Calculated properties

Q: What does PBE+D3(BJ) give for trigonal ordered In0.25Ga0.75Te (No. 156) ((0001)-plane biaxial strain: +3%)?
A: The mean atomic volume is 32 A^3/atom.

Q: What does DFT-PBE give for monoclinic GeZr2O6 (No. 5) (remark: doubtful)?
A: The hole eff. mass (directional harmonic avg.) is 3.443 m0.

Q: What does DFT-PBEsol give for ScAlN2 (R-3m)?
A: The wavenumber of the lowest-lying optical phonon at the Brillouin zone centre (negative if imaginary) is 167.3 1/cm.

Q: What does LAK give for trigonal Cu2GaAl2 (No. 156) (under 8 GPa)?
A: The N(E) within ~0.2 eV of E_F is 0.203 states/eV per atom.

Q: What does PET-OMAD-S (machine-learned potential) give for wurtzite AlSb (P63mc)?
A: The incompressibility is 52 GPa.
When AlSb (F-43m) is measured, the bulk modulus is 59.2 GPa (298 K, adiabatic).

Task: estimate the DFT-PBE result for tetragonal ordered CdSe0.5Te0.5 (No. 115).
Answer: elastic constant C33 50.38 GPa, elastic constant C44 19.03 GPa, ν (Hill average) 0.343, polycrystalline longitudinal elastic wave velocity v_l 3.272 km/s, polycrystalline transverse sound velocity 1.601 km/s and θ_D^el 166.8 K

Task: estimate the DFT-PBEsol result for Bi2ZrWO8 (C2) (+1.2% biaxial strain in the (010) plane).
Answer: lattice parameter along the a axis 7.189 Å, lattice parameter b 11.09 Å, c-axis lattice parameter 5.185 Å, density ρ 8.471 g/cm^3, average nearest-neighbor distance 2.010 Å and distance from zirconium to the closest atom in its first coordination shell 2.009 Å

Task: estimate the DFT-PBEsol result for trigonal TaTiAl10 (No. 149).
Answer: N(E) within ~0.4 eV of E_F 0.598 states/eV per atom

Task: estimate the DFT-PBEsol result for tetragonal Sr2ZrSnO6 (No. 87) ((110)-plane biaxial strain: +2%) (remark: doubtful).
Answer: m_e* 0.49 m0

Q: What does DFT-PBEsol give for monoclinic WMoO5 (No. 12) (ordered C2/m structure with 86% unlike-atom pairs)?
A: The E_f is -2.1 eV/atom.

Task: estimate the DFT-PBEsol result for Bi4PO4I (C2/m) (+2% biaxial strain in the (010) plane) (remark: doubtful).
Answer: hole eff. mass (directional harmonic avg.) 0.230 m0

Task: estimate the DFT-PBE result for GeC2O6 (C222).
Answer: m_e* 0.72 m0

Task: estimate the DFT-PBEsol result for Na3MnCPO7 (P21/m) (+1% uniaxial strain along [001]) (remark: doubtful).
Answer: hole eff. mass (directional harmonic avg.) 1.970 m0

Task: estimate the DFT-r2SCAN result for monoclinic ordered Hf0.5Ti0.5O2 (No. 12).
Answer: E_f -3.6 eV/atom
Experimentally, HfTiO4 (orthorhombic alpha-PbO2 type, disordered, Pbcn) has a formation enthalpy of -2034 kJ/mol (powder, 298 K, oxide-melt solution calorimetry with tabulated oxide enthalpies).

Q: What does DFT-PBEsol give for trigonal Al6P5As (No. 156)?
A: The lattice parameter along the a axis is 3.891 Å, the c-axis lattice parameter is 19.06 Å, the density ρ is 2.603 g/cm^3, the average nearest-neighbor distance is 2.373 Å, the distance from phosphorus to the closest atom in its first coordination shell is 2.366 Å and the longest center-to-vertex distance in the P coordination polyhedron is 2.377 Å.

Task: estimate the DFT-PBE result for orthorhombic Rb2MnTe2 (No. 72).
Answer: maximum local spin moment 4.116 μB

Q: What does DFT-PBEsol give for rhombohedral Cd5ZnSe6 (No. 146)?
A: The lattice parameter along the a axis is 7.361 Å, the c-axis lattice parameter is 20.84 Å, the density ρ is 5.610 g/cm^3 and the average nearest-neighbor distance is 2.554 Å.

Task: estimate the DFT-r2SCAN result for tetragonal ordered PbHf0.5Ti0.5O3 (No. 99).
Answer: theoretical band-gap energy 2.8 eV

Task: estimate the SevenNet-l3i5 (machine-learned potential) result for monoclinic HfSi2GeO8 (No. 6).
Answer: E_f -2.5 eV/atom

Q: What does r2SCAN+D3(BJ) give for tetragonal H4ScNF4 (No. 140) (under 6 GPa)?
A: The density ρ is 2.579 g/cm^3, the average nearest-neighbor distance is 1.496 Å, the distance from scandium to the closest atom in its first coordination shell is 1.958 Å and the longest center-to-vertex distance in the Sc coordination polyhedron is 1.986 Å.

Task: estimate the PET-MAD-S 1.6 (machine-learned potential) result for trigonal InGaAlAs3 (No. 156).
Answer: E_f -0.5 eV/atom

Task: estimate the rev-vdW-DF2 result for an isolated sheet of GeSc2Se2Te2 (biaxially strained in plane by +1%).
Answer: average nearest-neighbor distance 2.766 Å, vertical distance between the top and bottom atoms 10.49 Å, distance from scandium to the closest atom in its first coordination shell 2.805 Å and longest center-to-vertex distance in the Sc coordination polyhedron 2.852 Å

Task: estimate the MACE-MPA-0 (machine-learned potential) result for hexagonal SbPbO2 (No. 194).
Answer: wavenumber of the lowest-lying optical phonon at the Brillouin zone centre (negative if imaginary) -42.81 1/cm

Q: What does DFT-PBE give for rhombohedral BaHfH6 (No. 166)?
A: The density ρ is 7.252 g/cm^3, the average nearest-neighbor distance is 2.041 Å, the lattice parameter along the a axis is 3.604 Å, the c-axis lattice parameter is 19.65 Å and the average distance from the Ba site to its 14 nearest neighbors is 2.646 Å.